{"formula": "monoclinic Pd₂CoNi", "sg": "C2/m, No. 12", "xc": "PBEsol", "cell volume per atom [Å3/atom]": 12.7}
{"formula": "tetragonal LaCdSi", "sg": "I4₁md, No. 109", "xc": "PET-OMAD-S (machine-learned potential)", "cell volume per atom [Å3/atom]": 24.1}
{"formula": "orthorhombic Ta₃NbAu₆", "sg": "Amm2, No. 38", "xc": "PBEsol", "cell volume per atom [Å3/atom]": 17.0}
{"formula": "monoclinic AgCNS", "xc": "PET-MAD-S 1.6+D3(BJ) (machine-learned potential)", "cell volume per atom [Å3/atom]": 17.6, "experimental value": "volume 17.71 Å³/atom (diffraction)"}
{"formula": "trigonal Pb₂Zn₂S₃Se", "sg": "P3m1, No. 156", "xc": "ωB97X", "cell volume per atom [Å3/atom]": 28.1}
{"formula": "tetragonal LiBaSeH", "sg": "P4/nmm, No. 129", "xc": "LDA", "cell volume per atom [Å3/atom]": 21.3}
{"formula": "KGaGe", "sg": "P63/mmc", "xc": "WC", "cell volume per atom [Å3/atom]": 27.8}
{"formula": "cubic InN", "sg": "F4̄3m, No. 216", "case": "uniaxial strain ∥ [110]: +1%", "xc": "PBEsol", "cell volume per atom [Å3/atom]": 15.5, "experimental value": "unstrained InN (P63mc): volume 15.39 Å³/atom (diffraction)"}
{"formula": "MgVGe", "sg": "P4/nmm", "xc": "PBEsol", "cell volume per atom [Å3/atom]": 16.4}
{"formula": "rhombohedral PbBi₂ZrO₆", "sg": "R3, No. 146", "xc": "PBEsol", "cell volume per atom [Å3/atom]": 15.6}
{"formula": "antifluorite Li₂Te", "sg": "Fm3̄m, No. 225", "case": "-0.5% (001) biaxial strain", "xc": "rev-vdW-DF2", "cell volume per atom [Å3/atom]": 22.6, "experimental value": "unstrained Li2Te (Fm-3m): volume 22.93 Å³/atom (diffraction)"}
{"formula": "CsOsF6", "sg": "R-3m", "xc": "HSE06", "cell volume per atom [Å3/atom]": 19.8}